Calculated properties

When ReO3-type aluminium trifluoride (+3% uniaxial strain along [001]) is calculated with HSE06@PBE, the computed band gap Eg is 9.75 eV. In experiments on unstrained AlF3 (R-3c), the band gap is 11.0 eV (approximate value). When HfSi4C5 (space group R3m) is calculated with HSE06+D3(BJ)-ATM, the computed band gap Eg is 1.90 eV. When spinel trisilicon tetranitride is calculated with WC, the computed band gap Eg is 3.21 eV. In the lab, it shows a band gap of 5.05 eV (γ, spinel, direct). We ran PBE on BaNbMnSb2 (space group I-4m2) and found that its computed band gap Eg is 0.00 eV. We ran vdW-DF-C09 on TeMoS6 (space group P4/mmm) (at 4 GPa) and found that its computed band gap Eg is 0.00 eV. We ran PBEsol on In5Cl9 (space group R-3c) and found that its computed band gap Eg is 2.61 eV. We ran HSE06 on SnSi2Ge3 (space group I-4m2) and found that its computed band gap Eg is 0.75 eV. We ran rSCAN on Ta6O13 (space group C2/m) (+2.4% biaxial strain in the (001) plane) and found that its computed band gap Eg is 0.00 eV. When YRe2SiC (space group Cmcm) (+0.75% uniaxial strain along [100]) is calculated with PBE, the computed band gap Eg is 0.00 eV. When CdZnO2 (space group P-4m2) (on the lattice of MgZnO2) is calculated with PBE (remark: doubtful: the gap is so narrow that the bands may be crossed or inverted), the computed band gap Eg is 0.06 eV. When Rb2LaLuS4 (space group C2/m) is calculated with HSE06@PBE, the computed band gap Eg is 3.38 eV. When Ga2AlAs3 (space group P3m1) is calculated with HSE06, the computed band gap Eg is 1.61 eV. When RuCoSi2 (space group P4/mmm) (at 9 GPa) is calculated with r²SCAN, the computed band gap Eg is 0.00 eV. When AlB5N6 (space group Amm2) is calculated with GFN1-xTB (tight binding) (remark: doubtful: it relaxed to a cell whose proportions differ from the given one's by over 8%), the computed band gap Eg is 1.00 eV. We ran PBE on NbNiSi4 (space group F222) (at 8 GPa) and found that its computed band gap Eg is 0.00 eV. We ran PBE0 on GaAl2As3 (space group P3m1) and found that its computed band gap Eg is 2.60 eV. We ran PBE on an ultrathin sheet of ZrTiSn2S8 and found that its computed band gap Eg is 0.87 eV. When Cd4HgSe5 (space group I-4m2) is calculated with PBEsol (remark: doubtful: the gap is so narrow that the bands may be crossed or inverted), the computed band gap Eg is 0.13 eV. We ran PBEsol on Zn2Hg2Se3Te (space group Pm) (at 2 GPa) and found that its computed band gap Eg is 0.00 eV. When Ta3NbO10 (space group Pm) (+1.6% biaxial strain in the (001) plane) is calculated with PBE0, the computed band gap Eg is 4.30 eV. When Y3AlN4 (space group P-43m) is calculated with GW (G0W0@PBE), the computed band gap Eg is 1.52 eV. When Sn2Si3C5 (space group Cm) is calculated with PBE0@PBE, the computed band gap Eg is 2.52 eV. When TiMo (space group Cmme) is calculated with LDA, the computed band gap Eg is 0.00 eV. We ran PBE0@PBE on high cristobalite (silicon(IV) oxide) and found that its computed band gap Eg is 7.95 eV. When SiO2 (amorphous, fused silica) is measured, the band gap is 9.0 eV (298 K). When CdZnSnO4 (space group Imma) is calculated with HSE06@PBE, the computed band gap Eg is 1.74 eV. We ran B3LYP on copper zinc tin sulphide (space group I-4) and found that its computed band gap Eg is 1.51 eV. We ran HSE06+D3(BJ) on InTe (space group C2/m) (remark: doubtful: the step to a band edge, which was taken from another method's bands, may not hold here) and found that its computed band gap Eg is 0.54 eV. In experiments on InTe (tetragonal TlSe-type, I4/mcm), the band gap is 0.4 eV (77 K, scanning tunnelling spectroscopy). We ran LDA on SnSiO4 (space group F222) (-3% biaxial strain in the (001) plane) and found that its computed band gap Eg is 2.21 eV. When PbSi (space group Fm-3m) is calculated with r²SCAN, the computed band gap Eg is 0.00 eV. When InGaAl2O6 (space group R3) (+3% uniaxial strain along [1-100]) is calculated with HSE06@PBE, the computed band gap Eg is 4.46 eV. We ran PBE+D3(BJ) on K6ZnSe4 (space group P6_3mc) and found that its computed band gap Eg is 1.73 eV. We ran r2SCAN+rVV10 on Co2HfPt2 (space group I4/mmm) and found that its computed band gap Eg is 0.00 eV.